{"formula": "YBi3O6", "sg": "P2/c", "xc": "r2SCAN+U", "volume per atom [Å^3/atom]": 17.2}
{"formula": "orthorhombic Th3GeSi4", "sg": "Amm2", "xc": "r2SCAN", "volumetric mass density [g/cc]": 8.25, "E_hull (compound itself excluded from the hull) [meV per atom]": 42, "cohesive energy of the solid [eV atom⁻¹]": 5.70, "N(EF) [per eV per atom]": 0.66}
{"formula": "monoclinic europium(II) metaborate (EuB2O4)", "sg": "C2/c", "xc": "r2SCAN", "volume per atom [Å^3/atom]": 11.4, "expt.": "EuB2O4 (Pbcn): volume 12.34 Å³/atom (diffraction)"}
{"formula": "rhombohedral aluminum chromate (Al2Cr3O12)", "sg": "R-3", "xc": "r2SCANh", "calculated direct gap Eg^dir [eV]": 3.53, "volumetric mass density [g/cc]": 2.84, "E_hull (compound itself excluded from the hull) [meV per atom]": 21}